We ran r²SCAN, from the optical spectrum on Ta2Cu in I4/mcm and found that its free-carrier plasma frequency ωp is 3.63 eV.
We ran the Boltzmann equation for a metal (r²SCAN, scaled by Ziman's formula, with PBEsol's spin-orbit correction) on Sc2HfSe4 in Cmmm and found that its phonon-limited resistivity at 77 K from the Ziman formula (r2SCAN, including any spin-orbit correction) is 12.74 μΩ cm.
We ran PBEsol on orthorhombic lithium gallium disulfide (temperature: 300) and found that its lattice thermal conductivity κl parallel to c at T = 300 K from Boltzmann transport calculations with the PBEsol functional is 10.69 W/m·K. When LiGaS2 (Pna21) is measured, the thermal conductivity is 10.06 W/(m K) (along c, 296.6 K, laser flash).
When TlVO3 (thallium(I) metavanadate) in Pbcm is calculated with DD-RSH-CAM with spin-orbit coupling, the calculated electronic band gap is 5.06 eV.
We ran HSE06 on In2GeS in I-42d and found that its Nv*K* (electrons, HSE06) is 0.9, its smallest principal electron effective mass (HSE06) is 0.05 m_e, its HSE06 conduction-band effective mass in the heavy-mass direction is 0.06 m_e, its HSE06 minimum direct CB1–CB2 splitting near the CBM is 1.66 eV, its assured electron complexity factor (HSE06) is 0.9 and its assured electron DOS mass mde calculated with the HSE06 hybrid functional is 0.05 m_e.
We ran HSE06 on delta-strontium metasilicate and found that its calculated electronic band gap is 6.19 eV.
We ran r²SCAN+rVV10 on In2S (diindium sulfide) in R-3m and found that its modulus of elasticity in shear is 15 GPa and its Young's modulus of elasticity is 40 GPa.
When MoMn3B4 in Pmm2 is calculated with r2SCAN, the incompressibility is 254 GPa.
We ran r2SCAN on Ru5CuAl6 in P-3m1 and found that its net magnetic moment μ is 0.00 Bohr magnetons per atom.
When AgCd2InSe4 in Pmn2_1 is calculated with r²SCAN+rVV10, the mass per unit volume is 5.65 g/cm3, the E_compound − E_competing phases is 2 meV/atom and the cohesion energy is 3.02 eV per atom.
We ran r2SCAN on Co7Al3 in P4/mmm (remark: the magnetic order is undecided) and found that its net magnetic moment μ is 0.88 Bohr magnetons per atom.
We ran r²SCAN+rVV10 on YSbTe in Pnma and found that its mass per unit volume is 6.64 g/cm3, its E_compound − E_competing phases is 31 meV/atom and its cohesion energy is 4.47 eV per atom.
When SnV2O6 in P42/mnm (temperature: 300, grain: 20) is calculated with r2SCAN, the relative weight of four-phonon processes in the scattering of heat-conducting phonons at 300 K (r2SCAN Boltzmann transport) is 9.5 % and the mean free path above which phonons carry half of the heat at 300 K (Boltzmann transport, r²SCAN) is 12.7 nm.
When La2PbO in R-3m (temperature: 300) is calculated with HSE06, the relative contribution of four-phonon processes to the scattering of heat-carrying modes at 300 K, from the Boltzmann transport equation with HSE06 is 15.0 % and the phonon MFP at 50% of cumulative κL at 300 K from the HSE06 Boltzmann transport equation is 18.9 nm.
When post-perovskite calcium iridate is calculated with r2SCAN, the heat of formation is -1.90 eV per atom.
We ran r²SCAN, with independent particles on Sc6FeCu5 in Immm (gap: HSE06, wavelength: 193, period: 100, width: 30, height: 150) and found that its n (film, λ = 193 nm) is 1.54 and its Im(ñ) of the film at 193 nm is 2.19.
When InAsO4 (indium orthoarsenate) in P2_1/c is calculated with r2SCAN, the mean atomic volume is 10.8 Å³ per atom.
When ordered MgTe0.75S0.25 in P-4m2 is calculated with a fit to the RPA's screening (on r²SCAN's bands), the screening wavenumber is 1.11 Å⁻¹.
When BaTe3O7 in P2_1/c is calculated with strained cells' levels (r²SCAN, without spin-orbit coupling), the CBM deformation potential E_def is 0.4 eV.
When a (0 0 1) slab of Sc2GeS in I4_1/amd is calculated with r2SCAN, the surface energy σ is 0.80 J m⁻².
We ran r2SCAN on a (1 0 0) slab of CaBi4O9 in Cmc2_1 and found that its surface energy σ is 0.82 J m⁻².
We ran Meep, on r²SCAN with the gap of HSE06 on half-Heusler GdNiSb and found that its contrast of the reticle's dense line/space pattern is 93.3 % and its mask's best-focus shift between two pitches is 7.3 nm.
When Th2S3-type dititanium trioxide is calculated with r2SCAN, the high-frequency dielectric constant ε∞ (r2SCAN) is 16.72. As measured, Ti2O3 (R-3c) has an electronic permittivity of 27.7 (along c, IR reflectance oscillator fit).
When YPb2 in Cmcm is calculated with r2SCAN, the mass per unit volume is 9.77 g/cm3, the E_compound − E_competing phases is -11 meV/atom, the cohesion energy is 3.76 eV per atom and the total density of states (TDOS) at EF is 0.45 per eV per atom.
When Zr2CN in R-3m is calculated with isotropic Eliashberg theory in PBEsol, the superconducting Tc within the isotropic approximation to Eliashberg theory is 1.5 K.
We ran Boltzmann equation in PET-MAD, on a structure that the potential relaxed and DFT didn't on MgScBO4 in Pnma (temperature: 300) and found that its MLIP-BTE ⟨κ_lat⟩ at 300 K is 5.14 W/m·K, its largest principal value of the lattice thermal conductivity tensor at 300 K (machine learning interatomic potential, phonon BTE) is 7.63 W/m·K, its LTC in the most thermally resistive direction at 300 K from the phonon Boltzmann equation with MLIP force constants is 3.78 W/m·K, its max/min LTC anisotropy at 300 K (MLIP-BTE) is 2.02, its MLIP-BTE average κ_lat at 300 K with no isotope scattering is 5.21 W/m·K and its mean frequency-normalised phonon linewidth at 300 K from MLIP-based Boltzmann transport is 2.77 %.
When hexagonal Fe3Ge is calculated with r2SCAN, the energy width of the hyperbolic regime is 0.00 eV, the chroma in the L*a*b* color space is 1, the color coordinate L* is 79, the CIELAB a* is -1, the b* is 1 and the lowest of the three principal plasma energies is 4.61 eV.
We ran r²SCAN+rVV10 on Ba2CoO3 in Immm and found that its maximum atomic magnetic moment μ_max is 2.35 Bohr magnetons, its volume magnetization μ0M is 0.00 T and its energy by which FM order is favored over the best competing order is -8 meV per magnetic atom.
We ran r²SCAN, from the Fermi surface on SrPd in Cmcm and found that its mean plasma frequency is 1.96 eV.
We ran r2SCAN on a (0 0 1) slab of InZr2Te4 in C2/m and found that its workfunction is 3.89 eV.
We ran HSE06 on Mg2CdO3 in P-3m1 and found that its frequency of the most intense Raman mode above 50 cm⁻¹ calculated with HSE06 is 605 cm-1, its Raman scattering efficiency of the strongest peak above 50 cm⁻¹ (HSE06) is 85.5 10⁻⁹ per cm and steradian, its total Raman scattering efficiency above 50 cm⁻¹ (HSE06, LO modes excluded) is 162.9 10⁻⁹ per cm and steradian, its HSE06 area fraction of the strongest peak in the Raman spectrum is 52 % and its highest Γ-point phonon frequency without LO–TO splitting (HSE06) is 605 cm-1.
We ran DD-r²SCANH with spin-orbit coupling on Pb2IClF2 in P4mm and found that its excess of the smallest direct bandgap over the fundamental bandgap at the DD-r2SCANH level is 0.24 eV.